How well do first-principles methods describe LaVI5O16 (P21/c)?

Volume: experiment: 15.52 Å³/atom (293 K, diffraction) | calculated: r2SCAN+D4 15.21 Å³/atom; r2SCAN+D3 15.19 Å³/atom; DFT-r2SCAN 15.52 Å³/atom; LAK 15.96 Å³/atom; r2SCAN+rVV10 15.04 Å³/atom; B3LYP 16.51 Å³/atom; revPBE+D3 15.42 Å³/atom; DFT-HSE06 15.72 Å³/atom; PBE+U 16.21 Å³/atom; DFT-PBEsol 14.98 Å³/atom; PBE0 15.69 Å³/atom; DFT-PBE 16.21 Å³/atom; r2SCAN0 15.3 Å³/atom; DFT (LDA) 14.13 Å³/atom